A W$_\text{i}^{0}$ center in TaWTe$_4$ (P$\bar{6}$m2) (pure-element reservoirs, 24-atom supercell) was studied in PBEsol (remark: doubtful: it includes the strain energy of another functional's geometry), where its formation energy equals 2.30 eV. AlB$_3$P$_4$ (P$\bar{4}$3m) was studied in CHGNet 0.3.0 (machine-learned potential), where its enthalpy of mixing ΔH$_{mix}$ from the F$\bar{4}$3m end members BP and AlP equals 110.3 meV per atom. Experiment gives MgO (rock-salt, Fm-3m) an ionisation energy of 6.7 eV ((100) face). Within PBE, a (1 0 0)-oriented surface of MgO (P4$_2$/mnm) (film thickness 13.9 Å) is found to have an ionization potential (IP) of 5.49 eV. Within LDA, a S$_\text{As}$ center (site 2 of 5) in In$_5$GaPAs$_5$ (P3m1) (1/15 substitution) is found to have a substitution energy E$_{sub}$ of -0.48 eV. Within RPBE, the (11-20) surface of HgCdSe2 (P3m1) (8.8 Å film) is found to have an ionization potential (IP) of 5.59 eV. Within rVV10, a 2D form of GeSb$_2$Se$_2$Te$_2$ (remark: doubtful) is found to have a CBM depth below vacuum of 5.50 eV. As measured, ZnTe (F-43m) has a volume of 28.08 Å³/atom (diffraction). sphalerite ZnTe was studied in r2SCAN, where its volume equals 28.6 Å^3/atom. A (0 1 0)-oriented surface of Hg$_2$ZnTe$_3$ (Imm2) (film thickness 6.7 Å) was studied in LDA, where its surface energy equals 0.29 J m-2. As measured, VTe2 (P-3m1) has a work function of 4.7 eV (film, 1 layer, (001) face, 300 K, synchrotron photoemission). Within r2SCAN+rVV10, a 2D form of CdI2-type VTe$_2$ (2-layer) is found to have an electron work function of 5.03 eV. A (110) surface slab of CoNiSi$_2$ (film thickness ca. 9 Å, Miller indices {110} in the underlying tetragonal lattice, Fe substitution at the outermost Co positions) was studied in PBE, where its electron work function equals 4.82 eV. CdHgTe$_2$ (P3m1) was studied in PET-MAD-S 1.6 (machine-learned potential), where its volume equals 35.4 Å^3/atom. Within PBE0@PBE, a 2D form of HfZrS$_4$ (C2/m) (1-layer) is found to have a calculated lowest direct bandgap of 2.775 eV. Experimentally, CdTe (zinc blende, F-43m) has an electron affinity of 4.28 eV (300 K). Within PBE+D3, a (10$\bar{1}$0)-oriented surface of wurtzite CdTe (film thickness 16.2 Å) is found to have a CBM depth below vacuum of 4.18 eV. The (100) surface of Sr2ZrTiO6 (I4/m) (8.4 Å film) was studied in PBEsol, where its CBM depth below vacuum equals 3.16 eV. Within PBE0@PBE, a (1 1 0)-oriented surface of MgCdSe$_2$ (I$\bar{4}$2d) (film thickness 4.2 Å) is found to have a CBM depth below vacuum of 3.04 eV. Within PBEsol, In$_2$AlN$_3$ (Cmc2$_1$) is found to have a cell length a of 3.366 Å, a length of lattice vector b of 17.66 Å and a c lattice constant of 5.499 Å.